Computed values

| compound | space group | system | theory | remark | result | expt. |
|---|---|---|---|---|---|---|
| TaGe2 | P6222 | - | LDA | - | volume 15.5 Å³ per atom | volume 15.79 Å³/atom (diffraction) |
| SnGe3 | P-4m2, #115 | +1% equibiaxial strain in (001), other strain components zero | PBEsol | - | density of states within about 0.2 eV of the Fermi level 0.068 states/eV per atom; energy relative to the unstrained cell 1.931 meV/atom; mean in-plane stress, positive in tension 1.276 GPa | - |
| BiAlSb2S6 | R3m, #160 | - | SevenNet-l3i5+D3(BJ) (machine-learned potential) | - | shear modulus (Hill average) 9.13 GPa; Young's modulus (Hill average) 25.53 GPa; elastic constant C11 65.11 GPa; elastic constant C12 58.77 GPa; elastic constant C13 25.12 GPa; elastic constant C33 48.20 GPa | - |
| In2Al2PSbAs2 | Pm, #6 | - | PBEsol | - | volume 26.1 Å³ per atom | - |
| IrRhCuSi | F-43m, #216 | - | PBEsol | - | volume 12.5 Å³ per atom | - |
| GeBi4STe6 | P-3m1 | - | r²SCAN+rVV10 | - | hole mass (harmonic mean over directions) 0.187 m_e | - |
| BaPdZnGa | R3m, #160 | - | r2SCAN | doubtful | Drude plasma energy (along c) 2.188 eV; resistivity times mean free path, ρλ (along c) 54.92 10⁻¹⁶ Ω m² | - |
| ZrCo3B | Pm-3m, #221 | - | HISS | - | volume 10.9 Å³ per atom | - |
| LaSc3O6 | R3, #146 | - | HSE06 | - | calculated smallest direct gap 6.102 eV | - |
| YGeTe | P4/nmm | - | PBEsol | - | density 6.601 g/cm³; mean distance to the nearest neighbour 2.951 Å; lattice constant a 3.990 Å; lattice constant c 9.139 Å; mean distance from the Y site to its 9 nearest neighbours 3.088 Å | - |
| ScPt2Zn | P4/mmm, #123 | - | r²SCAN+SOC | - | density of states within about 0.2 eV of the Fermi level 0.231 states/eV per atom; mean Fermi velocity 8.082 10⁵ m/s | - |
| rock-salt TaC | Fm-3m | +2.25% shear strain between [001] and [110] | HSE12s | - | density of states within about 0.2 eV of the Fermi level 0.257 states/eV per atom; mean Fermi velocity 11.66 10⁵ m/s; energy relative to the unstrained cell 3.778 meV/atom; shear stress 4.972 GPa | - |